With DFT-PBEsol, we obtain for ordered Ga0.5Al0.5N [#160] a volume of 11 Å³ per atom.
With PET-OMat-S+D3(BJ) (machine-learned potential), we obtain for BiSbSe3 [#160] a bulk modulus of 39 GPa.
Calculations on Ga3AlLi4O8 [#1] (-2.4% biaxial strain in the (001) plane) with HSE06@PBE yield a theoretical band gap of 5.5 eV.
Calculations on AlInY6N8 [#12] (-0.75% uniaxial strain along [100]) with HSE06+D3(BJ)-ATM yield a theoretical band gap of 1.6 eV.
With PBE+D3(BJ), we obtain for ordered AlSe0.5S0.5 [#187] (-1.5% biaxial strain in the (0001) plane) a lowest optical phonon at the zone centre (negative if imaginary) of 23.50 cm⁻¹, a mean electronic relative permittivity of 6.496, a long-wavelength refractive index (mean over directions) of 2.549 and a birefringence (extraordinary less ordinary index) of -0.351.
With DFT-PBEsol, we obtain for ZnSiBi2 [#123] a density of states within about 0.2 eV of the Fermi level of 0.491 states/eV per atom.
With DFT-r2SCAN, we obtain for TaSSe [#187] (remark: doubtful) a density of states within about 0.4 eV of the Fermi level of 0.616 states/eV per atom.
Calculations on Nb2Ta2C3Si [#160] (+1.5% uniaxial strain along [0001], other dimensions held) with MACE-MPA-0 (machine-learned potential) yield an energy relative to the unstrained cell of 2.711 meV/atom and a uniaxial stress, positive in tension of 4.600 GPa.
Calculations on AlTiPr2O6 [#148] (+1% uniaxial strain along [0001]) with DFT-r2SCAN yield a net moment of 0.5 μB per atom.
With PET-OMat-S (machine-learned potential), we obtain for BaSrMo2O6 [P4/mmm] (+1% biaxial strain in the (110) plane) a volume of 14 Å³ per atom.
With r2SCAN+D3(BJ)-ATM, we obtain for Al5GaP6 [P31m] (-1.6% biaxial strain in the (0001) plane) an energy relative to the unstrained cell of 6.944 meV/atom and a mean in-plane stress, positive in tension of -3.499 GPa.
Calculations on W2ZrHfP4 [#25] (-1.5% biaxial strain in the (010) plane) with CHGNet 0.3.0 (machine-learned potential) yield an energy relative to the unstrained cell of 3.667 meV/atom and a mean in-plane stress, positive in tension of -2.291 GPa.
Calculations on InLaLi2 [#225] with DFT-PBE yield a theoretical band gap of 0.0 eV.
Calculations on ordered Al0.5Sc0.5N [#156] with vdW-DF2 yield a mean electron mass of 0.43 electron masses.
Calculations on AgY6Ca [#187] with DFT-PBE yield a lattice constant a of 7.127 Å, a lattice constant c of 5.638 Å, a density of 4.562 g/cm³ and a mean distance to the nearest neighbour of 3.479 Å.
Calculations on YSc2N3 [P4/mmm] (-1.5% biaxial strain in the (100) plane) with DFT-HSE06 (remark: doubtful: the step to a band edge, which was taken from another method's bands, may not hold here) yield a theoretical smallest direct gap of 0.802 eV.
Calculations on TaNb2P3 [Immm] with MACE-MPA-0 (machine-learned potential) yield an energy of formation of -0.6 eV per atom.
As measured, SnSe (Fm-3m) has a volume of 27.27 Å³/atom (diffraction). Calculations on rock-salt SnSe [Fm-3m] with DFT (LDA) yield a volume of 26 Å³ per atom.
With PET-MAD-S 1.6 (machine-learned potential), we obtain for InGa4As2Sb3 [#160] an energy of formation of -0.3 eV per atom.
With DFT-r2SCAN, we obtain for a sheet of GeSSe (remark: doubtful) an ionization potential of 6.3 eV.
With MACE-MPA-0 (machine-learned potential), we obtain for AlGaInP3 [#8] a lowest optical phonon at the zone centre (negative if imaginary) of 85.99 cm⁻¹.
With DFT-PBE, we obtain for NiCoRu2Si8 [#166] a density of states within about 0.4 eV of the Fermi level of 0.391 states/eV per atom.
With DFT-r2SCAN, we obtain for beta-PbLi an elastic constant C44 of 17.00 GPa, a Poisson's ratio (Hill average) of 0.353, a longitudinal speed of sound in a polycrystal of 2.547 km/s, a transverse speed of sound in a polycrystal of 1.213 km/s and an elastic Debye temperature of 144.7 K.
With HSE06@PBE, we obtain for ordered In1.5Ga0.5O3 [#146] a theoretical smallest direct gap of 3.039 eV.